Calculated properties

Task: estimate the GGA-PBEsol result for tetragonal Ag$_2$NiPtRu$_4$ (space group P4/mmm, #123) (in the NiPtAg$_2$Cu$_4$ lattice).
Answer: computed band-gap energy 0.00 eV

When Cd0.5Zn0.5S0.5Se0.5 (wurtzite, P63mc) is measured, the band gap is 2.45 eV (film, 300 K, optical transmission).
Task: estimate the HSE06@PBE result for monoclinic CdSSeZn (space group Cm, #8) (+3% (010) biaxial strain, out-of-plane dimension fixed).
Answer: computed band-gap energy 1.57 eV

Q: What does r2SCAN+rVV10 give for orthorhombic GePdPtSi (space group Pmn2$_1$, #31) (in the PtNiGeSi lattice)?
A: The computed band-gap energy is 0.00 eV.

Q: What does DFT-LDA give for CoPtNi2 (space group P2/m)?
A: The computed band-gap energy is 0.00 eV.